Calculated properties

NbN (space group Fm-3m) / r²SCAN+rVV10 / elastic constant C33: 722 GPa / elastic constant C44: 74.1 GPa / elastic constant C66: 74.1 GPa [expt.: C44 = 117 GPa (295 K, neutron scattering)]
orthoferrite TmFeO3 / LDA (remark: 4f moments left out) / spin moment per Fe atom: 0.80 Bohr magnetons
RhGe (space group Pnma) / GGA-PBE / average volume per atom: 15 A^3/atom [expt.: volume = 15.01 Å³/atom (diffraction)]
cubic trihafnium tetranitride / r²SCAN0 / calculated electronic band gap: 2.9 eV [expt.: band gap = 2.05 eV (soft X-ray absorption and emission spectroscopy)]